{"compound": "InB₃Sb₂As₂", "space_group": "R3m, No. 160", "method": "GGA-PBEsol", "Debye temperature (elastic) [K]": 331.4}
{"compound": "PbSn₂Se₂Te", "space_group": "P3m1, No. 156", "method": "BEEF-vdW", "remark": "doubtful: the gap is so narrow that the bands may be inverted", "m_h* (harmonic average over directions) [m0]": 0.093}
{"compound": "NaPSe₂", "space_group": "R3m, No. 160", "method": "r²SCAN", "calculated density [g/cm3]": 4.048, "average nearest-neighbor distance ⟨d_NN⟩ [angstrom]": 2.715, "length of lattice vector a [angstrom]": 3.781, "c [angstrom]": 21.06, "average distance from the P site to its 6 nearest neighbors [angstrom]": 2.622}
{"compound": "LiO₃", "space_group": "Imm2, No. 44", "lab value": "volume = 9.78 Å³/atom (diffraction)", "method": "SCAN+rVV10", "V/N [Å^3/atom]": 9.0}
{"compound": "Ga₇N₂P₅", "space_group": "R3m, No. 160", "method": "SevenNet-l3i5 (machine-learned potential)", "stiffness matrix element C44 [GPa]": 38.12, "Poisson's ratio (Voigt–Reuss–Hill average)": 0.302, "empirical-model Hv [GPa]": 5.999, "longitudinal wave velocity of the polycrystalline aggregate [km s⁻¹]": 5.649, "transverse wave speed c_T in a polycrystalline solid [km s⁻¹]": 3.011, "Debye temperature (elastic) [K]": 381.0}
{"compound": "Ge₂Si", "space_group": "Fm3̄m, No. 225", "method": "HSE", "remark": "doubtful: it relaxed to a cell whose proportions differ from the given one's by over 8%", "heat of formation [eV/atom]": 0.53}
{"compound": "Zn₂CdHgS₃Se", "space_group": "Pm, No. 6", "system": "biaxial ε_∥ = +2.4%, (001) plane", "method": "LDA", "calculated minimum direct band gap [eV]": 0.327}
{"compound": "Ag3NbSeTe3", "space_group": "R3m", "system": "on the lattice of K3NbSeTe3", "method": "GGA-PBEsol", "remark": "without LO-TO splitting", "highest Γ-point phonon frequency [cm^-1]": 359}